DFT results

hybrid DFT (HSE06) gives Ta2Nb2V2AsP5 (Cm, monoclinic) a calculated band gap of 0.00 eV.

r²SCAN+rVV10 gives AcCuF6 (C2/m) (at 2.5 GPa) a calculated band gap of 1.99 eV.

hybrid DFT (HSE06) predicts that Ga3AlBSb5 (Imm2) has a calculated band gap of 0.53 eV.

When Cd0.25Zn0.75S (alloy, P63mc) is measured, the band gap is 3.2 eV (film, optical absorption). GW (G₀W₀@r²SCAN) predicts that CdZn3S4 (Amm2, orthorhombic) has a calculated band gap of 3.19 eV.

DFT (r2SCAN) gives Ta2Nb2AsN3 (Pmm2, orthorhombic) ((001) in-plane biaxial strain of +1.6%) a calculated band gap of 0.21 eV.

DFT-PBEsol predicts that In2Al2P3As (R3m, rhombohedral) has a calculated band gap of 0.89 eV.

hybrid DFT (HSE06) predicts that Ba2AlInO5 (Fmm2, orthorhombic) has a calculated band gap of 3.27 eV.

Experimentally, P3N5 (amorphous) has an optical gap of 5.1 eV (film, approximate value). DFT (r2SCAN) gives γ-triphosphorus pentanitride (pressure: 16 GPa) a calculated band gap of 3.37 eV.

TPSSh gives GaAlAs2 (P2_1/m, monoclinic) a calculated band gap of 0.82 eV.

DFT-PBEsol predicts that ScZr2MgN (P4/mmm, tetragonal) ((001) in-plane biaxial strain of +1.6%) has a calculated band gap of 0.00 eV.

HSE06+D3 predicts that InGa3Te3S (P3m1, trigonal) (pressure: 2 GPa) has a calculated band gap of 1.01 eV.

HISS+SOC gives MgAl2Te4 (P4/nbm, tetragonal) a calculated band gap of 0.83 eV.